Simulation summary

With DFT (PBEsol), we obtain for a (101) film of Sc2ZrGa2 (about 12 Å thick (on the ordered crystal's own axes)) a cell length a of 7.585 Å, a cell length b of 8.302 Å, an avg. NN distance r_NN of 2.746 Å and an out-of-plane distance between the outermost atoms of 11.48 Å.
Calculations on ZrNi₅Si in P4/mmm, #123 with DFT (r2SCAN) yield a cell length a of 3.715 Å and a unit-cell edge length c of 6.364 Å.
Calculations on Si substituting for As (next to 1 Al and 3 In) in In₂AlAs₂Sb in Cm, #8 (1-in-12 replacement) with DFT (r2SCAN) yield a cell length a of 14.35 Å, a cell length b of 4.254 Å, a unit-cell edge length c of 6.174 Å, an average bond length at the dopant site (4 nearest neighbors) of 2.525 Å and a relative change in volume per atom of -0.197 %.
Calculations on As substituting for P in SrPdP in P6₃/mmc, #194 (1-in-8 replacement) with DFT (r2SCAN) yield a cell length a of 4.149 Å, a unit-cell edge length c of 8.958 Å, an average bond length at the dopant site (3 nearest neighbors) of 2.482 Å and a relative change in volume per atom of 0.969 %.
Calculations on Fe substituting for Co (site 1 of 3) in Co2Pt3Ni in P4/mmm (6.25% Fe) with DFT (r2SCAN) yield a cell length a of 2.690 Å, a unit-cell edge length c of 22.02 Å, an average bond length at the dopant site (12 nearest neighbors) of 2.661 Å and a relative change in volume per atom of 0.150 %.
With hybrid DFT (HSE06), we obtain for In₃GaAl₂As₆ in Cm, #8 a cell length a of 13.80 Å, a cell length b of 4.156 Å, a unit-cell edge length c of 11.78 Å, a density of 4.992 g/cm³, an avg. NN distance r_NN of 2.499 Å and a ∠(a, c) of the conventional cell of 115.3 degrees.
Calculations on Zr substituting for Hf (site 2 of 2) in SrHf₃As₄ in P6₃/mmc, #194 (1-in-18 replacement) with DFT (r2SCAN) yield a cell length a of 3.909 Å, a unit-cell edge length c of 26.55 Å, an average bond length at the dopant site (6 nearest neighbors) of 2.741 Å and a relative change in volume per atom of 0.131 %.
Calculations on Co substituting for Fe in Fe₄Ir₃Ni in C2/m, #12 (1-in-16 replacement) with DFT (PBEsol) (remark: not the ground state) yield a cell length a of 5.199 Å, a cell length b of 5.196 Å, a unit-cell edge length c of 7.628 Å, an average bond length at the dopant site (12 nearest neighbors) of 2.572 Å and a relative change in volume per atom of -0.076 %.
With DFT (r2SCAN), we obtain for Y3RuAl3Sn2 in P31m a cell length a of 7.232 Å and a unit-cell edge length c of 4.363 Å.
With DFT (r2SCAN), we obtain for Hf₅C₄N in C2/m, #12 a cell length a of 5.653 Å, a cell length b of 16.35 Å and a unit-cell edge length c of 3.269 Å.
With DFT (PBEsol), we obtain for La substituting for Nd in NdBi₂O₄I in P4/mmm, #123 (1-in-4 replacement) a cell length a of 3.956 Å, a unit-cell edge length c of 9.527 Å, an average bond length at the dopant site (8 nearest neighbors) of 2.481 Å and a relative change in volume per atom of 0.689 %.
Calculations on BaLaPd₂Ga₂ in P-3m1, #164 with DFT (PBEsol) yield a cell length a of 4.498 Å, a unit-cell edge length c of 8.167 Å, a density of 7.295 g/cm³, an avg. NN distance r_NN of 2.827 Å and a smallest interatomic separation of 2.598 Å.
Calculations on β-AgGaO₂ with DFT (r2SCAN) (remark: doubtful: the cell may not be fully relaxed) yield a cell length a of 5.518 Å and a unit-cell edge length c of 5.518 Å. Experiment gives it a = 5.562, b = 7.147, c = 5.469 Å (293 K, diffraction, on the paper's own axes).
With DFT (r2SCAN), we obtain for Ti4W in P21/m a cell length a of 5.212 Å, a cell length b of 4.603 Å, a unit-cell edge length c of 7.148 Å, a density of 7.411 g/cm³, an avg. NN distance r_NN of 2.625 Å and a ∠(a, c) of the conventional cell of 101.3 degrees.
With DFT (r2SCAN), we obtain for Sr₂BaBN₃ in P4/mmm, #123 a cell length a of 3.954 Å, a unit-cell edge length c of 8.557 Å, a density of 4.536 g/cm³, an avg. NN distance r_NN of 2.023 Å and an average nearest-neighbor distance for strontium atoms of 2.438 Å.
With DFT (r2SCAN), we obtain for Ti6Bi2P in P-62m a cell length a of 7.230 Å, a unit-cell edge length c of 3.617 Å, a density of 7.465 g/cm³, an avg. NN distance r_NN of 2.599 Å and a smallest interatomic separation of 2.468 Å.